Crystal; Symmetry; Case; expt.; Theory; Remark; Result
rock-salt RbCl; -; -; volume = 35.60 Å³/atom (diffraction); DFT-PBEsol; -; cell volume per atom 35.0 Å3/atom
TiAu2Al; Fm-3m; -; -; DFT-PBEsol; without LO-TO splitting; highest phonon wavenumber at q = 0 (without LO–TO splitting) 226 cm⁻¹
Ga2AlPSb2; I-4m2; -; -; PBE+D2; -; hole effective mass (harmonic mean over directions) 0.116 mₑ
ordered RbO3I0.5Br0.5; R3m; -; -; DFT (LDA); -; "elastic stiffness constant C33 51.48 GPa; elastic stiffness constant C44 24.12 GPa; highest Gamma-point phonon wavenumber of the calculated cell 783.9 cm⁻¹; ΔE_mix vs. R3m RbO3Br and R3m RbO3I 12.65 meV atom⁻¹; Poisson's ratio νH in the Hill approximation 0.234; longitudinal wave velocity of the polycrystalline aggregate 3.672 km/s"
HfSnS4; I-4; -; -; DFT-PBEsol; -; formation energy -0.74 eV atom⁻¹
ordered PtGe0.5Si0.5; P4/mmm; same cell size and shape as Ru2GeSi; -; DFT (r2SCAN); without LO-TO splitting; highest phonon wavenumber at q = 0 (without LO–TO splitting) 367 cm⁻¹
D022 TiAl3; I4/mmm; -; a = 3.848 Å (tetragonal), density = 3.36 g/cm³; DFT-PBEsol; -; "lattice parameter a 3.817 Å; lattice parameter c 8.546 Å; D_calc 3.436 g/cc; mean nearest-neighbour (NN) spacing 2.699 Å"
Hf2TaC2N; P-3m1; -; -; DFT (r2SCAN); -; electronic density of states near the Fermi level (within about 0.2 eV) 0.230 states/eV per atom
ordered In0.5Ga0.5N; P-4m2; -2% isotropic strain within the (110) plane; -; DFT-PBE; -; "energy relative to the unstrained structure 6.793 meV atom⁻¹; average in-plane normal stress (+ tensile, − compressive) -3.912 GPa"
TiWAlC; P63mc; -; -; DFT-PBEsol; -; room-temperature resistivity 22.0 micro-ohm cm
KLiS; P4/nmm; -; -; DFT (LDA); without LO-TO splitting; highest phonon wavenumber at q = 0 (without LO–TO splitting) 422 cm⁻¹
L10 PtZn; P4/mmm; at 2.5 GPa; -; DFT (LDA); -; "electronic density of states near the Fermi level (within about 0.2 eV) 0.206 states/eV per atom; mean Fermi velocity ⟨vF⟩ 11.63 10⁵ m/s"
rhombohedral Sb; R-3m; under uniaxial strain of -0.5% in the [1-100] direction; unstrained Sb (R-3m): volume = 30.21 Å³/atom (299 K, diffraction); MACE-MPA-0 (machine-learned potential); doubtful: it relaxed to a cell whose proportions differ from the given one's by over 8%; cell volume per atom 32.3 Å3/atom
delta-TiH2; Fm-3m; -; -; DFT (LDA); -; "electronic density of states near the Fermi level (within about 0.2 eV) 0.566 states/eV per atom; mean Fermi velocity ⟨vF⟩ 1.950 10⁵ m/s"
ZrWC; P3m1; -; -; DFT-PBEsol; -; cell volume per atom 14.1 Å3/atom
InTe; Fm-3m; ε_biax = -3% in the (111) plane, all other strains zero; -; DFT-PBEsol; -; "in-plane ρλ product 11.44 10⁻¹⁶ Ω m²; ρλ product along [001] 10.65 10⁻¹⁶ Ω m²; average in-plane normal stress (+ tensile, − compressive) -3.664 GPa"